Calculated properties

Within DFT-PBEsol, ThIrGa (P-62m, #189) is found to have an atomic volume of 20.0 Å^3/atom.
ordered Sn0.5Ge0.5Te (R-3m, #166) (-1% isotropic strain within the (11-20) plane) was studied in DFT-PBEsol, where its unit-cell edge length c equals 20.98 angstrom, its density equals 6.636 g/cm^3, its mean nearest-neighbor separation equals 2.983 angstrom, its distance from germanium to the closest atom in its first coordination shell equals 2.945 angstrom, its longest Ge bond length in the first coordination shell equals 2.970 angstrom and its lattice strain Δd/d_0 of the (11-20) planes equals 0.580 %.
Ga3As2Sb (P3m1) was studied in DFT-PBEsol, where its atomic volume equals 24.7 Å^3/atom.
Within PET-OMat-S (machine-learned potential), InGaPAs (P-4m2) (-2.4% biaxial strain in the (110) plane) is found to have an energy relative to the unstrained structure of 8.711 meV per atom and a mean in-plane normal stress in the tension-positive convention of -2.372 GPa.
BaSb2O6 (P-31m, #162) was studied in DFT-PBE, where its computed minimum direct energy gap equals 3.074 eV.
SiO2 (P6222, #180) (+2% strain applied along the [0001] axis) was studied in DFT-PBEsol, where its energy relative to the unstrained structure equals 1.705 meV per atom and its tension-positive uniaxial stress equals 2.047 GPa.
Within DFT (LDA), Pb2SnTiO6 (P4/mmm, #123) (at 9 GPa) is found to have an atomic volume of 12.1 Å^3/atom.
VTaO4 (I-4m2) (spins ferromagnetic) was studied in DFT (LDA) (remark: doubtful: it includes the strain energy of another functional's geometry), where its ΔE_f equals -2.92 eV/atom.
Within PBE+U, AgPtFeF6 (P-31c, #163) is found to have a unit cell dimension a of 5.678 angstrom and a unit-cell edge length c of 9.139 angstrom.
As measured, WB2 (P6/mmm) has a volume of 8.03 Å³/atom (diffraction). Within DFT-PBEsol, AlB2-type WB2 is found to have an atomic volume of 8.7 Å^3/atom.
Y2MoN2O2 (P-6m2) (at 2.5 GPa) was studied in DFT-PBE, where its unit cell dimension a equals 3.371 angstrom, its unit-cell edge length c equals 9.667 angstrom, its density equals 5.826 g/cm^3 and its mean nearest-neighbor separation equals 2.166 angstrom.
Within revPBE, Cd2Hg3SeTe4 (Imm2, #44) is found to have a computed VBM–CBM gap of 0.00 eV.
Within PBE+U, Ca4Cr2O7 (Cmce) is found to have a unit cell dimension a of 12.59 angstrom, a lattice constant b of 5.379 angstrom and a unit-cell edge length c of 9.951 angstrom.
In4Te2SeS (Pm, #6) was studied in DFT (LDA), where its orientationally averaged effective hole mass (harmonic average) equals 0.963 m_e.
Experimentally, NaBiS2 (alloy, Fm-3m) has a band gap of 1.4 eV (nanostructure, optical absorption). NaBiS2 (R-3m, #166) was studied in PW91, where its computed VBM–CBM gap equals 1.41 eV.
Lu4GaNbO10 (Cc, #9) was studied in DFT-HSE06, where its computed minimum direct energy gap equals 5.067 eV.